First-principles data

Crystal	Symmetry	System	Theory	Remark	Result	experiment
tetragonal Al3BN2P2	No. 115	+0.8% uniaxial strain along [001]	MACE-MPA-0+D3(BJ) (machine-learned potential)	-	E_strained − E_unstrained 0.306 meV per atom; tension-positive uniaxial stress 0.992 GPa	-
tetragonal Hf2Ge	No. 140	-	SevenNet-0 (machine-learned potential)	-	V/N 19.5 Å³/atom	-
A15 Nb3Sn	Pm-3n	-	LDA	-	density of electronic states g(E) within roughly 0.2 eV on either side of the Fermi level 1.495 states/eV per atom	-
tetragonal AuHf2	No. 139	+0.8% biaxial strain in the (001) plane	PBE+rVV10L	-	V/N 20.4 Å³/atom	unstrained AuHf2 (I4/mmm): volume 20.19 Å³/atom (diffraction)
α-Al	-	+0.75% biaxial strain in the (001) plane	r2SCAN	doubtful: the k-mesh, or the interpolation on it, may be too coarse	V/N 16.1 Å³/atom	unstrained Al (Fm-3m): volume 16.60 Å³/atom (diffraction)
zincblende GaAs	-	+1.2% biaxial strain in the (001) plane	PBE	-	theoretical band gap 0.00 eV	unstrained GaAs (ZnS type, F-43m): band gap 1.35 eV (298 K)
tetragonal Al2InAs2Sb	No. 119	on the lattice of GaAl2As2Sb	r2SCAN	-	average electron effective mass 0.35 mₑ	-
cubic LiRb3I4	No. 221	-	LDA	-	hole conductivity effective mass (directional harmonic mean) 0.915 mₑ	-
zincblende CdS	-	-2.4% biaxial strain in the (001) plane	PBEsol	-	Poisson's ratio from the Hill-averaged bulk and shear moduli 0.382; longitudinal sound speed in the polycrystalline material 4.210 km s⁻¹; isotropic aggregate V_S 1.841 km s⁻¹; elastic Debye temperature θ_D 213.2 K	unstrained CdS (P63mc): Poisson's ratio 0.38, longitudinal speed of sound 4.5 km/s (300 K), transverse speed of sound 1.8 km/s (300 K), Debye temperature 215 K (from elastic constants, low-temperature limit, T = 0)
trigonal Al2BSb3	No. 156	-	PBEsol	-	C33 139.9 GPa; C44 29.14 GPa; Poisson's ratio from the Hill-averaged bulk and shear moduli 0.270; empirical-model Hv 5.055 GPa; longitudinal sound speed in the polycrystalline material 4.769 km s⁻¹; isotropic aggregate V_S 2.678 km s⁻¹	-
B1 BaS	-	+2.4% biaxial strain in the (001) plane	PBEsol	without LO-TO splitting	ω_max(Γ) 163 cm⁻¹	unstrained BaS (Fm-3m): highest zone-centre phonon 150 cm⁻¹ (infrared reflection TO mode)
tetragonal LaCa	No. 123	-	PET-OMAD-S (machine-learned potential)	-	elastic Debye temperature θ_D 125.0 K	-
2H-Ag	-	+1% biaxial strain in the (0001) plane, other dimensions held	PBE	-	theoretical band gap 0.00 eV	unstrained Ag (Fm-3m): band gap 0 eV (a metal, no gap)
beta-Mg2Si	-	+3% uniaxial strain along [111]	PET-OMAD-S (machine-learned potential)	-	E_strained − E_unstrained 5.488 meV per atom; tension-positive uniaxial stress 2.720 GPa	-
Ti2CN	P4/mmm	-	PBE	-	V/N 9.9 Å³/atom	-
MgHgS2	P-4m2	-2% uniaxial strain along [001]	revPBE	-	average electron effective mass 0.17 mₑ	-